When Mg5CdZn4Sn2 (I4/mmm) (+0.8% equibiaxial strain in (001)) is calculated with r²SCAN (remark: without LO-TO splitting), the highest zone-center phonon is 243 cm⁻¹.
We ran LDA on RbIr2As2 (I4/mmm) and found that its density of states within about 0.4 eV of the Fermi level is 0.304 states/eV per atom.
We ran MACE-MPA-0 (machine-learned potential) on thortveitite-type scandium pyrogermanate (-3% equibiaxial strain in (100)) and found that its energy relative to the unstrained cell is 14.28 meV/atom and its mean in-plane stress, positive in tension is -5.921 GPa.
We ran PBEsol+DMFT on CrTiHfN3 (Imm2) and found that its largest lasting moment of a d shell in the paramagnet is 2.197 μB and its largest instantaneous moment of a d shell is 2.666 μB.
When HfRuCuSi2 (I-4m2) is calculated with r2SCAN+rVV10, the formation energy is -0.57 eV per atom.
We ran DD-RSH-CAM on Cd2Hg2ZnS5 (R3m) (-1.5% equibiaxial strain in (0001)) and found that its calculated smallest direct gap is 1.436 eV.
We ran SevenNet-0 (machine-learned potential) on Mg2Cd2ZnSe5 (Imm2) and found that its lowest optical phonon at the zone centre (negative if imaginary) is 38.94 cm⁻¹.
In experiments on unstrained GaSe (R3m), the band gap is 2.0 eV. When γ-gallium(II) selenide (R3m) (shear strain of +3% between the [11-20] and [1-100] directions) is calculated with GW (G0W0@r2SCAN), the calculated smallest direct gap is 2.273 eV.
When SrZn2P2 (P-3m1) is calculated with PBEsol+SOC, the hole mass (harmonic mean over directions) is 0.216 m_e.
We ran HISS on HfSn2 (Cmcm) (-2.25% equibiaxial strain in (001)) and found that its density of states within about 0.2 eV of the Fermi level is 0.258 states/eV per atom, its energy relative to the unstrained cell is 10.52 meV/atom and its mean in-plane stress, positive in tension is -3.555 GPa.
When ZrWS4 (P2/m) is calculated with rVV10, the bulk modulus is 45 GPa.
In the lab, GaAs0.4P0.6 (alloy, F-43m) at ambient pressure shows a band gap of 2.1 eV (300 K). When Ga5P3As2 (Cm) (at 1 GPa) is calculated with HSE06, the calculated band gap is 2.08 eV.
When Zr2TiHfN4 (P3m1) is calculated with PET-OMat-S (machine-learned potential), the lowest optical phonon at the zone centre (negative if imaginary) is 89.30 cm⁻¹.
When Sn2PtS3Se3 (Cm) (+2% biaxial strain in the (001) plane) is calculated with rVV10, the energy relative to the unstrained cell is 6.873 meV/atom and the mean in-plane stress, positive in tension is 2.270 GPa.
We ran PBEsol on NiPd4Bi (C2/m) and found that its density of states within about 0.4 eV of the Fermi level is 0.996 states/eV per atom and its highest zone-centre vibration of the computed cell is 210.9 cm⁻¹.
When La3LuS4F4 (Imm2) is calculated with PBEsol, the electron effective mass is 0.43 electron masses.
We ran HSE06 on Pt10SnGe (P-1) and found that its volume is 15.5 Å³ per atom.
When KRhO2 (P-3m1) is calculated with HSE06, the density is 5.670 g/cm³, the mean distance to the nearest neighbour is 2.225 Å, the lattice constant a is 3.132 Å, the lattice constant c is 5.998 Å and the mean distance from the O site to its 3 nearest neighbours is 2.071 Å.
We ran HSE06 on MgTiPtZn (F-43m) and found that its volume is 15.5 Å³ per atom.
When YCdNS (R-3m) (same cell size and shape as YZnNS) is calculated with LDA, the calculated band gap is 0.48 eV.
When In2PAs (C2/m) is calculated with r²SCAN, the volume is 21.9 Å³ per atom.
We ran LDA (VWN) on NbAl5 (Cm) and found that its density of states within about 0.2 eV of the Fermi level is 0.390 states/eV per atom.
We ran MACE-MPA-0 (machine-learned potential) on ZrPd2Zn3 (P4mm) (remark: without LO-TO splitting) and found that its highest zone-center phonon is 161 cm⁻¹.
We ran PET-MAD-S 1.6 (machine-learned potential) on HfPbGe2O8 (Pmmm) and found that its shear modulus (Hill average) is 109.1 GPa, its Young's modulus (Hill average) is 279.7 GPa, its Poisson's ratio (Hill average) is 0.281, its longitudinal speed of sound in a polycrystal is 6.655 km/s, its transverse speed of sound in a polycrystal is 3.671 km/s and its elastic Debye temperature is 543.4 K.